Compound & Symmetry & System & observed & Method & Remark & Result \\
\hline
BaCuO$_6$SrW & #82 & - & - & DFT-PBE & - & maximum spin magnetic moment on a single atom 0.566 μ_B; mixing enthalpy with respect to I4/m Sr$_2$CuWO$_6$ and I4/m Ba$_2$CuWO$_6$ 7.852 meV per atom \\
GaIn$_3$O$_6$ & #146 & point defect In$_\text{i}^{0}$, 40-site supercell, all Δμ = 0 relative to the elemental phases & - & revPBE & doubtful: it includes the strain energy of another functional's geometry & defect formation energy 5.76 eV \\
ClCsIRb & #160 & (11$\bar{2}$0) surface plane, 7.7-Å-thick slab & - & MACE-MPA-0+D3(BJ) (machine-learned potential) & - & specific surface energy 0.32 J m⁻² \\
N$_3$Sc$_2$Y & #164 & (10$\bar{1}$0) surface plane, 5.6-Å-thick slab & - & DFT-PBEsol & - & workfunction 3.74 eV \\
AlAs$_5$Ga$_4$ & #44 & (100) surface plane, 6.0-Å-thick slab & - & DFT-PBEsol & - & mean nearest-neighbour distance 2.455 Å; geometric slab thickness excluding atomic radii 4.511 Å; shortest nearest-neighbor distance 2.439 Å \\
NbO$_4$Y & #4 & (100) surface plane, 10.4-Å-thick slab & - & DFT-PBEsol & - & electron affinity χ 4.03 eV \\
BiSbSeTe$_2$ & #11 & two-dimensional (2D) nanosheet, 1L & - & r2SCAN+rVV10 & - & electron band mass 0.11 m_e \\
SSe$_2$Te$_2$Zn$_5$ & #44 & point defect Ga$_\text{Zn}$ (site 1 of 5), with 10% gallium & - & DFT-PBEsol & - & computed width of the largest electronic gap close to E$_F$ 0.561 eV; computed energy separation between the highest filled and lowest empty states 0.000 eV \\
Hf$_2$N$_5$Ti$_2$Zr & #44 & - & - & DFT-PBEsol & - & electronic density of states near the Fermi level (within about 0.2 eV) 0.356 states/eV per atom \\
MoNbSi$_6$W & #42 & point defect B$_\text{i}^{0}$, supercell of 27 atoms & - & DFT-PBEsol & - & electronic density of states near the Fermi level (within about 0.4 eV) 0.176 states/eV per atom \\
baddeleyite-type NOTa & - & (001) surface plane, 7.7-Å-thick slab & bulk NOTa (P21/c): smallest direct gap 2.67 eV (powder, optical) & PBE0@PBE & - & computed min. direct gap 3.977 eV \\
GaP & - & point defect Ge$_\text{P}$, with 12.5% germanium & undoped GaP (F-43m): band gap 2.24 eV (300 K) & DFT-PBEsol & - & computed width of the largest electronic gap close to E$_F$ 0.922 eV; computed energy separation between the highest filled and lowest empty states 0.000 eV \\
GeN$_2$OPb & #8 & - & - & PBEsol+D3(BJ) & doubtful: it relaxed to a cell whose proportions differ from the given one's by over 8% & harmonic average of the effective mass of holes over crystal directions 2.722 m_e \\
Pa & Fm-3m & La substituting for Pa, 1 in 27 & - & DFT-PBEsol & doubtful & substitution energy E$_{sub}$ 0.67 eV \\
HfSe$_4$Te$_2$TiZr & #8 & - & - & PET-OMat-S (machine-learned potential) & doubtful: it includes the strain energy of another functional's geometry & formation energy -1.10 eV per atom \\
AsGaInSb & #25 & point defect Zn$_\text{Ga}$, -2.4% equibiaxial strain parallel to (100), a {100} plane of the underlying tetragonal lattice, Zn doping level 25% & - & DFT-PBEsol & - & unit-cell parameter a 4.223 Å; unit-cell parameter b 4.337 Å; cell parameter along the c axis 5.977 Å; ⟨d$_{NN}$⟩ (dopant site, 4-fold coordination) 2.511 Å; ΔV/V (per-atom volumes) -0.695 % \\
TiCrH & Amm2 & - & - & PET-OMat-S (machine-learned potential) & - & formation energy -0.07 eV per atom \\
NbTi$_5$ & #8 & (010) surface plane, 5.7-Å-thick slab & - & optB88-vdW & - & computed band gap 0.00 eV \\
CdGe$_2$HgV$_{12}$ & #202 & - & - & DFT-PBEsol & doubtful & electronic density of states near the Fermi level (within about 0.4 eV) 1.383 states/eV per atom \\
AsGa$_3$Sb$_2$ & #44 & (100) surface plane, 8.6-Å-thick slab & - & DFT (LDA) & - & specific surface energy 0.66 J m⁻² \\
rock-salt MgSe & Fm-3m & (110) surface, 9.7 Å film & - & DFT-PBE & - & mean nearest-neighbour distance 2.657 Å; geometric slab thickness excluding atomic radii 7.921 Å; shortest nearest-neighbor distance 2.585 Å \\
Ge$_3$Si$_2$Sn & #44 & (010) surface plane, hydrogen-terminated film, 12.0 Å thick & - & DFT (LDA) & - & ionization potential (IP) 4.27 eV \\
Mo & Im-3m & V substituting for Mo, 1 in 32 & - & DFT-r2SCAN & - & substitution energy E$_{sub}$ -0.50 eV \\
Cu10Hg2Sb4S13 & I-42m & Ca substituting for Cu (site 1 of 3), 1 in 10 & - & RPBE & doubtful: it includes the strain energy of another functional's geometry & substitution energy E$_{sub}$ -2.84 eV \\
Hf$_2$N$_2$Ti & #10 & - & - & DFT-PBE & - & V/N 13.0 A^3/atom \\
Al$_4$CuNi$_{11}$ & #221 & - & - & EAM (force field) & - & G$_{VRH}$ 33.60 GPa; E$_{Hill}$ 91.53 GPa; Γ-point frequency of the computational cell's topmost phonon branch 335.2 cm^-1; mixing enthalpy with respect to Fm$\bar{3}$m Cu$_3$Al and Fm$\bar{3}$m Ni$_3$Al 4.868 meV per atom \\
CoCuSi$_4$ & #166 & - & - & SevenNet-0 (machine-learned potential) & doubtful: it relaxed to a cell whose proportions differ from the given one's by over 8%; without LO-TO splitting & top zone-centre optical mode 358 cm^-1 \\
S$_2$Se$_2$TaW & #156 & point defect V$_\text{S}^{0}$ (next to 3 W), supercell of 24 atoms & - & PBE+D3(BJ) & - & electronic density of states near the Fermi level (within about 0.4 eV) 0.405 states/eV per atom \\
C$_2$SSeTi$_8$ & #21 & - & - & DFT-PBEsol & - & electronic density of states near the Fermi level (within about 0.4 eV) 0.775 states/eV per atom; mixing enthalpy with respect to I$\bar{4}$m2 Ti$_4$CS and I$\bar{4}$m2 Ti$_4$CSe -2.026 meV per atom \\
SSeW & #8 & two-dimensional (2D) nanosheet, 1L & - & PET-MAD-S 1.6+D3(BJ) (machine-learned potential) & - & formation energy -0.73 eV per atom \\
S$_2$SeTeZn$_4$ & #6 & - & - & DFT-r2SCAN & - & harmonic average of the effective mass of holes over crystal directions 0.330 m_e \\
MoSe$_2$Te$_2$Zr & #156 & point defect Sb$_\text{Se}$ (next to 3 Zr), with 25% antimony & - & DFT (LDA) & - & electronic density of states near the Fermi level (within about 0.4 eV) 0.473 states/eV per atom \\